Computed values

crystal	symmetry	system	observed	method	result
TaNbV2O10	P4	substitutional chlorine on the oxygen site (site 4 of 4), 1 of 20 replaced	-	PBEsol	lattice constant a 6.720 Å; lattice constant c 4.374 Å; mean distance from the doped site to its nearest neighbour 2.377 Å; change in volume per atom 6.947 %
NbWSe2Te2	P-6m2	-	-	r²SCAN+D3(BJ)	lattice constant a 3.450 Å; lattice constant c 13.75 Å
Fe2Co4Ni	C2/m	-	-	PBEsol	lattice constant a 10.65 Å; lattice constant b 2.483 Å; lattice constant c 6.045 Å; density 9.034 g/cm³; mean distance to the nearest neighbour 2.442 Å; β of the conventional cell 110.9 °
Pt3PdSi4	Pm	substitutional nickel on the platinum site (site 3 of 3), with 8.33% nickel and +1% equibiaxial strain parallel to (010) in the ordered crystal's frame	-	PBEsol	lattice constant a 5.631 Å; lattice constant b 3.485 Å; lattice constant c 6.018 Å; mean distance from the doped site to its 10 nearest neighbours 2.602 Å; change in volume per atom -1.084 %
GeS2	Ibam	substitutional indium on the germanium site, (001)-oriented, in-plane biaxial strain of -2.4%, 1 of 12 sites doped	-	rVV10	lattice constant a 5.658 Å; lattice constant b 8.782 Å; lattice constant c 6.050 Å; mean distance from the doped site to its 4 nearest neighbours 2.516 Å; change in volume per atom 1.491 %
B20 CoSi	P213	-	a = 4.43 Å (cubic)	PBE	lattice constant a 4.429 Å
In4PAsSb2	R3m	-0.5% biaxial strain in the (0001) plane	-	PBE	lattice constant a 4.471 Å; lattice constant c 44.29 Å
cubic InN	-	-	a = 4.98 Å (3C, 298 K), density = 6.97 g/cm³ (cubic, X-ray)	PBEsol	lattice constant a 4.978 Å; density 6.937 g/cm³; mean distance to the nearest neighbour 2.156 Å; shortest distance between two atoms 2.156 Å
Mg2HgS2Se	P3m1	substitutional bromine on the selenium site, 1 of 4 replaced	-	PBEsol	lattice constant a 4.123 Å; lattice constant c 10.24 Å; mean distance from the doped site to its 4 nearest neighbours 2.838 Å; change in volume per atom 2.043 %
Te2Se	P1	-	-	PBE	lattice constant a 4.468 Å; lattice constant b 4.471 Å; lattice constant c 5.645 Å
2H-SiC	P63mc	B substituting for C, 1 in 18	-	r2SCAN	lattice constant a 3.084 Å; lattice constant c 5.082 Å; mean distance from the doped site to its 4 nearest neighbours 1.938 Å; change in volume per atom 1.320 %
HfTi2N3	P-3m1	substitutional selenium on the nitrogen site (next to 3 Hf and 3 Ti), dopant: Se, 8.33%	-	PBEsol	lattice constant a 3.120 Å; lattice constant c 7.563 Å; mean distance from the doped site to its 6 nearest neighbours 2.436 Å; change in volume per atom 6.040 %
WGeSi	I4mm	In substituting for Ge, 1 in 9	-	PBEsol	lattice constant a 3.266 Å; lattice constant c 8.089 Å; mean distance from the doped site to its 10 nearest neighbours 2.732 Å; change in volume per atom 1.714 %
InGaMgO4	R3m	substitutional cadmium on the indium site, 1 of 4 replaced	-	r2SCAN	lattice constant a 3.345 Å; lattice constant c 25.34 Å; mean distance from the doped site to its 6 nearest neighbours 2.266 Å; change in volume per atom 0.727 %
ScBSe3	I-4m2	substitutional cobalt on the boron site, ε_biaxial = -1.5%, strain plane (001) in the ordered-cell basis, doping level 1/5	-	PBE	lattice constant a 3.570 Å; lattice constant c 16.04 Å; mean distance from the doped site to its 4 nearest neighbours 2.361 Å; change in volume per atom 1.054 %
Ti6NbN7	R-3m	substitutional carbon on the nitrogen site (site 1 of 4), dopant: C, 14.3%	-	PBE	lattice constant a 3.030 Å; lattice constant c 51.99 Å; mean distance from the doped site to its 6 nearest neighbours 2.153 Å; change in volume per atom 0.909 %
CsCd4As3	P4/mmm	substitutional barium on the cesium site, 1 of 4 replaced	-	r2SCAN	lattice constant a 4.558 Å; lattice constant c 10.57 Å; mean distance from the doped site to its 20 nearest neighbours 4.125 Å; change in volume per atom -2.733 %
Pt2Ni3	C2/m	substitutional zinc on the nickel site (site 1 of 2), 1 of 18 replaced	-	PBE	lattice constant a 8.271 Å; lattice constant b 3.747 Å; lattice constant c 5.862 Å; mean distance from the doped site to its 12 nearest neighbours 2.659 Å; change in volume per atom 0.591 %
Al2AsSb	Cm	-	-	PBEsol	lattice constant a 7.253 Å; lattice constant b 4.188 Å; lattice constant c 7.272 Å; density 3.996 g/cm³; mean distance to the nearest neighbour 2.518 Å; mean distance from Sb to its 4 nearest neighbours 2.626 Å
CuZn2GaS4	I-42m	substitutional tin on the gallium site, 1 of 4 replaced	-	PBEsol	lattice constant a 5.357 Å; lattice constant c 10.72 Å; mean distance from the doped site to its 4 nearest neighbours 2.555 Å; change in volume per atom 2.540 %
ReMoS2Se2	C2/m	substitutional antimony on the selenium site (next to 1 Mo and 2 Re), dopant: Sb, 12.5%	-	PBE+D3(BJ)	lattice constant a 25.68 Å; lattice constant b 3.179 Å; lattice constant c 5.527 Å; mean distance from the doped site to its 3 nearest neighbours 2.765 Å; change in volume per atom 1.221 %
gamma''-Ni3Nb	I4/mmm	-	a = 3.624, c = 7.406 Å (γ'' (body-centred tetragonal))	PBE	lattice constant a 3.638 Å; lattice constant c 7.489 Å; density 9.012 g/cm³; mean distance to the nearest neighbour 2.572 Å; shortest distance between two atoms 2.572 Å
ZrAl3	C2/m	substitutional zinc on the aluminum site (site 3 of 3), 1 of 24 replaced	-	PBE	lattice constant a 5.680 Å; lattice constant b 5.682 Å; lattice constant c 9.110 Å; mean distance from the doped site to its 12 nearest neighbours 2.911 Å; change in volume per atom -0.045 %
RbAuSe	Cmcm	under +1.5% of biaxial strain in the (001) plane	RbAuSe (Cmcm): a = 6.782, b = 8.332, c = 6.744 Å (diffraction, on the paper's own axes)	PBEsol	lattice constant a 6.863 Å; lattice constant b 8.484 Å; lattice constant c 6.704 Å
Li	Im-3m	-	a = 3.5 Å (bcc, 298 K), density = 0.534 g/cm³ (specific gravity)	PBEsol	lattice constant a 3.444 Å; density 0.564 g/cm³; mean distance to the nearest neighbour 2.982 Å; mean distance from Li to its 8 nearest neighbours 2.982 Å
ZrSnS2Se2	P3m1	Ga substituting for Sn, 1 in 4	-	PBE+D3(BJ)	lattice constant a 3.675 Å; lattice constant c 11.65 Å; mean distance from the doped site to its 6 nearest neighbours 2.509 Å; change in volume per atom -3.592 %
Ga3AlO6	R3	N substituting for O (site 1 of 2), 8.33% N	-	PBE	lattice constant a 5.027 Å; lattice constant c 13.55 Å; mean distance from the doped site to its 4 nearest neighbours 2.046 Å; change in volume per atom 1.133 %
H4NF phase I	-	substitutional oxygen on the fluorine site, dopant: O, 25%	-	LDA	lattice constant a 4.295 Å; lattice constant c 7.036 Å; mean distance from the doped site to its 4 nearest neighbours 1.512 Å; change in volume per atom -2.159 %
Cu3Al5	Pmm2	Ga substituting for Al (site 3 of 4), 5% Ga	-	PBE	lattice constant a 3.824 Å; lattice constant b 5.593 Å; lattice constant c 5.409 Å; mean distance from the doped site to its 12 nearest neighbours 2.752 Å; change in volume per atom 0.138 %
TaW3Si8	Cmmm	-	-	PBEsol	lattice constant a 4.557 Å; lattice constant b 7.903 Å; lattice constant c 9.099 Å; density 9.700 g/cm³; mean distance to the nearest neighbour 2.618 Å; shortest distance between two atoms 2.607 Å
Sn2SbCl	R-3m	-	-	PBE	lattice constant a 4.487 Å; lattice constant c 21.14 Å; density 5.332 g/cm³; mean distance to the nearest neighbour 3.104 Å; shortest distance between two atoms 3.074 Å
Cd3ZnS3Se	Pm	-	-	PBEsol	lattice constant a 6.676 Å; lattice constant b 4.090 Å; lattice constant c 7.090 Å